DFT results

When Al3B4DyO12 (R32) is measured, the volume is 9.02 Å³/atom (100 K, diffraction). When huntite-type Al3B4DyO12 is calculated with r²SCAN, the V/N is 9.0 Å^3/atom. In the lab, Be2CaN2 (I4/mcm) shows a volume of 10.64 Å³/atom (diffraction). We ran rev-vdW-DF2 on Be2CaN2 (I4/mcm) and found that its V/N is 10.4 Å^3/atom. We ran strained cells' stresses (r2SCAN+rVV10) on CaMg5Sb4 (P-3m1) and found that its longitudinal elastic stiffness given to AMSET is 77 GPa. When BrIPdTe (P-1) is calculated with rev-vdW-DF2, the V/N is 28.4 Å^3/atom. When AgAlMg2S4 (I-42m) is calculated with phonons at Γ and the response to a field (r2SCAN), the DC dielectric constant specified in the AMSET settings is 6.9 and the effective energy of the polar optical phonons is 49 meV. When Mo2NaNdO8 (I-4) is calculated with DD-RSH-CAM (remark: 4f levels left out), the calculated lowest direct band-to-band transition energy minus band gap in DD-RSH-CAM is 0.06 eV. We ran r²SCAN on Sc5Sn4 (Cmce) and found that its resistivity ρ at 300 K is 43.2 micro-ohm cm. When NaAlSe2 (I4/mcm) is calculated with AMSET without the carriers' screening of phonons (r2SCAN's bands fitted to HSE06's, with spin-orbit coupling), the μe (AMSET, 600 K) is 30 cm2/V·s, the AMSET power factor at 600 K and optimal electron doping is 1.9 μW/(cm K²), the Seebeck coefficient calculated with AMSET at 600 K and an electron concentration of 10¹⁹ cm⁻³ is -196 uV/K, the zT_max (n-type, 600 K, assumed κ_lat) is 0.10, the AMSET electron mobility along the second-best axis at 600 K is 30 cm2/V·s and the intrinsic electron–polar-phonon scattering rate at 600 K is 257.7 per ps. When La12Ni6Sb (Im-3) is calculated with r²SCAN, the total magnetic moment per atom is 0.00 Bohr magnetons per atom. When La6Si2Zn (Immm) is calculated with revTPSS, the total magnetic moment per atom is 0.00 Bohr magnetons per atom. We ran r2SCAN+rVV10 on Al2La3Sn2 (Immm) and found that its V/N is 28.9 Å^3/atom. We ran r2SCAN+rVV10 on the (211) facet of ClLaTe (P4/nmm) and found that its E_vac − E_VBM is 4.97 eV.